Calculated properties

- trigonal CF2La2 in P-3m1, no. 164: HISS+SOC V/N 18.1 Å³ per atom
- orthorhombic barium disilicide, +1.6% isotropic strain within the (010) plane: DFT (PBEsol) V/N 28.3 Å³ per atom; vs lab value: unstrained BaSi2 (Pnma): volume = 29.03 Å³/atom (diffraction)